- BaScGa intermetallic in P-62m, No. 189, (11-22) face: PBEsol surface energy σ 0.7 J m-2
- Al2LiAsS2 in Cmc2_1, No. 36, substitutional phosphorus impurity at the sulfur site: the study of a defect (r²SCAN, against HSE06's band edges, with one trapped carrier's self-interaction removed) E_f(defect) at E_F = (E_V + E_C)/2 for the most favorable chemical potentials 0.70 eV
- ordered BeTe0.5Se0.5 in I-42d, No. 122: r2SCAN atomic volume 20 Å3/atom
- SnO2 in P21/c, (011) surface: r²SCAN+rVV10 VBM depth below vacuum 7.4 eV [experiment: SnO2 (rutile, P42/mnm): ionisation energy 8.5 eV]
- Fe2Pt6Be intermetallic in Fm-3m, No. 225: r2SCAN maximum atomic magnetic moment μ_max 3.68 Bohr magnetons, magnetisation μ_0M 0.00 T, absolute value of the spin polarization at E_F 0.00 %, E(lowest non-FM order) − E(FM) -95 meV per magnetic atom
- BiBeO5P in P2_1/c, No. 14, (10-2) face: r2SCAN surface energy σ 0.4 J m-2
- magnesium indium gallium telluride (MgInGaTe4) in I-4, No. 82, (100) face: r²SCAN+rVV10 surface energy σ 0.5 J m-2
- magnesium hafnium nitride (MgHf3N4) in I4/mmm, No. 139: r2SCAN total magnetic moment per atom 0.0 Bohr magnetons per atom
- ThZr5C3N3 in P21/m: r2SCAN formation energy -1.4 eV/atom
- scandium nickel arsenide (ScNiAs) in Pnma, No. 62, (210) face: RPBE (remark: on (210), N next to Sc, H to Ni and Sc) dissociative adsorption barrier of gas-phase NH3 (RPBE) 0.40 eV, dissociation barrier of adsorbed NH3 (RPBE) 1.20 eV, DFT-RPBE transition state energy for dissociative chemisorption of NH3 0.4 eV, final-state energy E_FS for NH3 dissociation (adjacent fragments, RPBE) -0.43 eV
- BaGdNi4Si4 in P4/mmm: r2SCAN theoretical density 6.24 g/cm^3, E_hull (compound itself excluded from the hull) 59 meV/atom, cohesive energy (E_coh) 4.99 eV/atom, density of states at the Fermi energy 0.56 per eV per atom
- Fe3TiN4 in R-3m, (01-18) surface: r2SCAN work function Φ 3.8 eV
- Be4Li4Sb3As in I-42m, No. 121: r2SCAN total magnetic moment per atom 0.0 Bohr magnetons per atom
- Cs7AsTe2 in P6_3/mmc, No. 194: r²SCAN+rVV10 formation energy -0.9 eV/atom
- HgCd4Se5 in P3m1, interstitial Cu: r²SCAN+rVV10 (remark: may include the filling of a band) interstitial copper binding energy -1.29 eV
- IrPd2SbTe2 in Pnma, No. 62: PBEsol calculated energy gap 0.0 eV